r2SCAN gives Nd3Th2C4 in Immm a volume of 21 Å³/atom.
r2SCAN+rVV10 predicts that NaTlS in P4/nmm has a volume of 25 Å³/atom.
r2SCAN gives LaCuTeSe in P3m1, No. 156 a volume of 28 Å³/atom.
r2SCAN+rVV10 gives CdGaSbS in R3m, No. 160 a volume of 27 Å³/atom.
r2SCAN gives alpha-GeTe a volume of 28 Å³/atom. Experiment gives GeTe (Fm-3m) a volume of 27.27 Å³/atom (diffraction).
r2SCAN gives Zn3Se6O13 in C2/c a volume of 15 Å³/atom.
r2SCAN predicts that Li2V8Au3H7 in I4mm, No. 107 has a volume of 10 Å³/atom.
r2SCAN gives BaMg4SiSb2 in R-3m, No. 166 a volume of 28 Å³/atom.
HSE06 gives MgGa4N4 in R-3m, No. 166 a volume of 12 Å³/atom.
r2SCAN+rVV10 gives Ba2BiN in Cmcm, No. 63 a volume of 30 Å³/atom.
r2SCAN gives Ba2Zn2As2O in C2/m, No. 12 a volume of 23 Å³/atom.
r2SCAN predicts that ThRuSi in P4/nmm, No. 129 has a volume of 21 Å³/atom.
PBE predicts that Ba2IrB in P21/c has a volume of 30 Å³/atom.
r2SCAN gives Cu7Sb in I4/mmm a volume of 13 Å³/atom.
r2SCAN predicts that SrPt in Pm-3m, No. 221 has a volume of 24 Å³/atom.
r2SCAN predicts that CsAuO2 in Cmcm, No. 63 has a volume of 25 Å³/atom.